thortveitite-type scandium digermanate
functional: LAK
remark: doubtful: it includes the strain energy of another functional's geometry
ΔEf: -2.82 eV atom⁻¹

K3AlF6 (I4/m)
functional: r²SCAN
ΔEf: -3.43 eV atom⁻¹
lab value: K3AlF6 (I41/a): formation enthalpy -3330 kJ/mol (298 K, thermochemical tables)

ZrTaSiSn (P3m1, trigonal)
functional: OFR2
ΔEf: -0.32 eV atom⁻¹

ZrPtS4 (C2/m, monoclinic)
functional: LDA
remark: doubtful: it includes the strain energy of another functional's geometry
ΔEf: -1.18 eV atom⁻¹

SnAu2H8 (P-1, triclinic)
functional: rev-vdW-DF2
ΔEf: 0.35 eV atom⁻¹

YbMn2Pb2 (I4/mmm, tetragonal)
functional: r²SCAN
remark: not the ground state; doubtful: it relaxed to a cell whose proportions differ from the given one's by over 8%
ΔEf: -0.17 eV atom⁻¹

Ag3CuTl4Te8 (P-4, tetragonal)
functional: GGA-PBEsol
ΔEf: -0.06 eV atom⁻¹

SnGe2SiSe8 (P-4)
functional: r²SCAN
ΔEf: -0.38 eV atom⁻¹

Ti3Nb2Mo2 (C2/m)
functional: MACE-MPA-0 (machine-learned potential)
ΔEf: -0.06 eV atom⁻¹

ordered K0.5Li0.5NbO3 (Amm2, orthorhombic)
functional: HSE
ΔEf: -2.64 eV atom⁻¹

Ta3Ni5 (Cmmm, orthorhombic)
functional: LDA
remark: doubtful: it includes the strain energy of another functional's geometry
ΔEf: -0.21 eV atom⁻¹

KVBr6 (F-43m, cubic)
functional: PET-OMat-S (machine-learned potential)
ΔEf: -1.07 eV atom⁻¹

In5GaAs3Sb3 (Pmm2, orthorhombic)
functional: r²SCAN
ΔEf: -0.29 eV atom⁻¹

MoSnO2 (P3m1, trigonal)
functional: HSE
remark: doubtful: it includes the strain energy of another functional's geometry
ΔEf: -1.03 eV atom⁻¹

niobium(II) oxide (I-4m2, tetragonal)
functional: BEEF-vdW
ΔEf: -1.49 eV atom⁻¹
lab value: NbO (Pm-3m): formation enthalpy -406.12 kJ/mol (298 K)

Cr3Hf2Ta3C8 (P2/m)
functional: PET-OMat-S (machine-learned potential)
ΔEf: -0.40 eV atom⁻¹